Simulation summary

PET-MAD-S 1.6 (machine-learned potential) run on molybdenum diarsenide (C2/m), sheared by +6.75% between the [001] and [010] axes (remark: without LO-TO splitting) finished: maximum zone-center phonon frequency (no LO-TO splitting) = 278 cm^-1
DFT (PBEsol) run on Heusler NbNi2Ga (Fm-3m) (remark: without LO-TO splitting) finished: maximum zone-center phonon frequency (no LO-TO splitting) = 200 cm^-1
DFT (r2SCAN) run on Lu₂C₃N₆ (R3̄c) (remark: without LO-TO splitting) finished: maximum zone-center phonon frequency (no LO-TO splitting) = 2275 cm^-1; vs experiment: highest zone-centre phonon 2080 cm⁻¹ (infrared)
MACE-MPA-0 (machine-learned potential) run on CsTlCaBrI₃ (Imm2) (remark: without LO-TO splitting) finished: maximum zone-center phonon frequency (no LO-TO splitting) = 187 cm^-1
HSE12s run on CaLa₂AlO (P4/mmm) (remark: without LO-TO splitting) finished: maximum zone-center phonon frequency (no LO-TO splitting) = 330 cm^-1
r2SCAN+D3(BJ) run on Pt₂Se₃Te (P3m1), -2% uniaxial strain parallel to [11̄00] (remark: without LO-TO splitting) finished: maximum zone-center phonon frequency (no LO-TO splitting) = 225 cm^-1
DFT (r2SCAN) run on CaPd₂Pt₂Ag (Imm2) (remark: without LO-TO splitting) finished: maximum zone-center phonon frequency (no LO-TO splitting) = 273 cm^-1
DFT (r2SCAN) run on Ti₆Sc₂O (P3̄m1) (remark: without LO-TO splitting) finished: maximum zone-center phonon frequency (no LO-TO splitting) = 464 cm^-1